| Compound | Symmetry | System | experiment | Method | Remark | Result |
|---|---|---|---|---|---|---|
| tetragonal Ga3NSb2 | I-4m2, tetragonal | - | - | HSE06 | - | calculated band gap 0.00 eV |
| orthorhombic B4N3P | Pmm2, orthorhombic | uniaxial strain ∥ [010]: +3.6%, transverse dimensions constant | - | GFN1-xTB (tight binding) | - | energy relative to the unstrained cell 17.85 meV/atom; uniaxial stress, positive in tension 20.85 GPa |
| PbSi5Ge6 | P3m1 | - | - | AM05 | - | density of states within about 0.4 eV of the Fermi level 0.115 states/eV per atom |
| orthorhombic Sc2YAl3O9 | Cmmm, orthorhombic | under 2 GPa | - | GLLB-SC | - | calculated smallest direct gap 4.231 eV |
| CuPt-ordered In2PAs | - | - | - | PBEsol | - | volume 26.6 Å³/atom |
| Ni2NBr | P3m1 | - | - | PBE | - | density of states within about 0.2 eV of the Fermi level 1.023 states/eV per atom; mean Fermi velocity 2.219 10⁵ m/s |
| orthorhombic FeNbO4 (ferric niobate) | Cmcm, orthorhombic | - | - | PBEsol | doubtful | energy of formation -1.97 eV/atom |
| D022 TaNi3 | I4/mmm | - | - | revTPSS | - | calculated band gap 0.00 eV |
| orthorhombic Ba2TiPbO6 | Amm2, orthorhombic | (001) in-plane biaxial strain of +1.5% | - | LDA+U | - | volume 14.2 Å³/atom |
| tetragonal MnPdNi2 | I4/mmm, tetragonal | - | - | SevenNet-0 (machine-learned potential) | - | lowest optical phonon at the zone centre (negative if imaginary) 109.1 cm⁻¹ |
| Ir2CoNiSi4 | Pm | - | - | PBE | - | lattice constant a 5.339 Å; lattice constant b 3.316 Å; lattice constant c 6.056 Å; density 9.518 g/cm³; mean distance to the nearest neighbour 2.351 Å; β of the conventional cell 90.19 ° |
| cubic YP (yttrium(III) phosphide) | Fm-3m, cubic | - | volume 22.69 Å³/atom (diffraction) | AM05 | - | volume 22.0 Å³/atom |